- HfSn3O5 [P21/c]: r²SCAN+rVV10 V/N 15.2 A^3/atom
- Be7SiB2C2 [Fd-3m]: DFT-r2SCAN V/N 7.6 A^3/atom
- Cu2MnWTe5 [C2]: r²SCAN+rVV10 V/N 25.9 A^3/atom
- AcNiO3 [Pm-3m]: r²SCAN+U V/N 11.9 A^3/atom
- SrCu3O4 [Pm-3n]: r²SCAN+U V/N 11.4 A^3/atom
- LaMnB [P4/nmm]: r²SCAN+rVV10 V/N 19.3 A^3/atom
- Hg2GeBi4 [R3m]: r²SCAN+rVV10 V/N 31.6 A^3/atom
- HfSn2 [P4/mmm]: DFT-r2SCAN V/N 24.0 A^3/atom
- MnCo7Al6 [R-3]: DFT-r2SCAN V/N 11.3 A^3/atom
- rhombohedral perovskite lanthanum cobaltite: r²SCAN+U V/N 11.6 A^3/atom; vs experimental value: LaCoO3 (Pm-3m): volume = 11.15 Å³/atom (diffraction)
- CeFe2BeB5 [Imm2]: DFT-r2SCAN V/N 9.4 A^3/atom
- Ga6B [P1]: DFT-r2SCAN V/N 17.6 A^3/atom
- W4B6O15 [R3]: r²SCAN+U V/N 11.8 A^3/atom
- YMnFeO4 [P2/m]: DFT-r2SCAN V/N 12.7 A^3/atom
- NaSrP [P4/nmm]: DFT-r2SCAN V/N 25.6 A^3/atom
- Ag13Au3Te6S2 [R32], non-spin-polarized: r²SCAN+rVV10 V/N 22.2 A^3/atom
- RaRhCuH6 [C2/m]: DFT-r2SCAN V/N 12.6 A^3/atom
- EuTiCr3As5 [Pnma]: DFT-r2SCAN V/N 18.8 A^3/atom
- ZrRuP2 [Pbcn]: r²SCAN+rVV10 V/N 16.0 A^3/atom
- CaTi2Te5 [C2/m]: DFT-r2SCAN V/N 29.5 A^3/atom
- ZrFeP [Pnma]: DFT-r2SCAN V/N 14.5 A^3/atom
- Y3FeO6 [Cmc21]: r²SCAN+U V/N 13.3 A^3/atom
- PtSnSb [P213], non-spin-polarized: r²SCAN+rVV10 V/N 22.9 A^3/atom
- ZnSn2Sb2 [R-3m]: r²SCAN+rVV10 V/N 32.0 A^3/atom